DFT-r2SCAN run on Cs2AuSn in P-4m2 finished: theoretical density = 5.34 g cm⁻³, energy of cohesion = 2.37 eV/atom
DFT-PBE run on rhombohedral MnN3V2 in R-3m finished: volume per atom = 8.5 Å³ per atom
DFT-HSE06 run on orthorhombic F3OPa in Cmmm finished: computed band gap Eg = 5.30 eV
DFT-HSE06 run on monoclinic S4SnZr in P2/m finished: computed band gap Eg = 0.77 eV
DD-RSH-CAM run on Li2BeH4 in P-42c finished: computed band gap Eg = 8.41 eV
optB86b-vdW run on orthorhombic AlCl2F in Immm finished: volume per atom = 18.2 Å³ per atom
DFT-r2SCAN run on FeNiSb2 in Pmma finished: magnetic moment = 0.00 μB/atom
DFT-r2SCAN run on Cs4Cu3F10 in C2 finished: formation energy per atom = -2.43 eV/atom
DFT-r2SCAN run on orthorhombic Ir2O3 in Pbcn finished: formation energy per atom = -0.50 eV/atom
r²SCANh run on Rb2PdAu2(CN)4 in P-1 finished: computed band gap Eg = 2.44 eV
r²SCAN+U run on tetragonal Na2O5SiV in P4/nmm finished: theoretical density = 3.25 g cm⁻³, E_compound − E_competing phases = -5 meV per atom
HSE06 with spin-orbit coupling run on tetragonal Ga2Sb4SiZn in I-42m finished: HSE06 spin splitting at the conduction band minimum = 6 meV, HSE06 Rashba coefficient αR at the CBM = 0.35 eV Å, uniaxial spin fraction at the CB edge (HSE06) = 59 %, overall single-axis fraction of the CBM spin texture (HSE06) = 50 %, valley splitting at the valence band maximum (HSE06) = 0.000 meV, difference between the minimum direct gap and the fundamental gap (HSE06+SOC) = 0.21 eV
DFT-r2SCAN run on hexagonal AlB6V2 in P6/mmm finished: volume per atom = 7.9 Å³ per atom
DFT-r2SCAN run on monoclinic Ga2Te3 in Cc finished: volume per atom = 32.1 Å³ per atom
DFT-r2SCAN run on GdPt in Pnma finished: volume per atom = 22.6 Å³ per atom; vs expt.: volume = 22.25 Å³/atom (diffraction)
DFT-r2SCAN run on trigonal ClO2Pa in P-3m1 finished: volume per atom = 16.8 Å³ per atom
G₀W₀@r²SCAN (with r²SCAN's spin-orbit coupling added) run on CsCl-type CsI finished: computed G0W0+SOC direct band gap = 6.09 eV, computed G₀W₀+SOC gap difference Eg(direct) − Eg(fundamental) = 0.00 eV
r²SCAN+U run on Ga2Cr3O8 in C2/m (remark: the magnetic order is undecided) finished: μ0M = 0.66 T, lowest energy among non-FM spin configurations, referenced to FM = 0.0 meV per magnetic atom
DFT-r2SCAN run on tetragonal Ba3Cd4Mg2Zn6 in I4/mmm finished: volume per atom = 25.3 Å³ per atom
r²SCAN+rVV10 run on trigonal BiC6PtTe in P3m1 finished: magnetic moment = 0.00 μB/atom
DFT-r2SCAN run on KNiSe in Pnma finished: formation energy per atom = -0.71 eV/atom
DD-r²SCANH with spin-orbit coupling run on monoclinic O4SnW in C2 finished: bandgap difference (lowest direct − fundamental, DD-r2SCANH) = 0.65 eV
r²SCAN+U with independent particles and HSE06's gap run on rhombohedral Ni3O6Te in R-3, gap: HSE06, wavelength: 589, thickness: 500 finished: difference in optical absorption threshold between polarizations = 0.05 eV, α(589 nm) = 0.00 per μm, theoretical maximum solar cell efficiency for a film 500 nm thick = 0.1 %, high-frequency dielectric constant ε∞ in the independent-particle approximation = 4.07, Abbe value = 28.6
PBE with spin-orbit coupling, by independent particles and with the shift to HSE06's gap run on cotunnite-type F2Pb, gap: HSE06, wavelength: 589, thickness: 500 finished: ion-clamped dielectric constant (independent-particle approximation, SOC included) = 3.75
DFT-PBE run on rhombohedral Cr5K2S8 in R-3m finished: magnetic moment = 1.07 μB/atom
DFT-r2SCAN run on In17Mo4S32 in R3m (remark: the magnetic order is undecided) finished: magnetic moment = 0.02 μB/atom
r²SCAN+U run on V2O5 in I41 finished: formation energy per atom = -2.23 eV/atom; vs expt.: V2O5 (Pmmn): formation enthalpy = -373 kcal/mol (298 K)
r²SCAN+rVV10 run on GaAlTe3 in Cc finished: theoretical density = 5.04 g cm⁻³, E_compound − E_competing phases = 8 meV per atom, energy of cohesion = 3.30 eV/atom
r²SCAN+U run on Li3Ni2NbO6 in C2/m finished: highest magnetic moment on any atom = 1.69 μB, μ0M = 0.00 T, lowest energy among non-FM spin configurations, referenced to FM = -5 meV per magnetic atom
r²SCAN+rVV10 run on Ba3Mn2O5(OH)2 in C2 finished: highest magnetic moment on any atom = 3.11 μB, μ0M = 0.00 T, lowest energy among non-FM spin configurations, referenced to FM = -33 meV per magnetic atom
DFT-r2SCAN run on tetragonal Cl5Cs3Zn in I4/mcm finished: formation energy per atom = -2.05 eV/atom
DFT-r2SCAN run on orthorhombic B4Fe2Nb3Ta in Amm2 finished: bulk modulus B0 = 253 GPa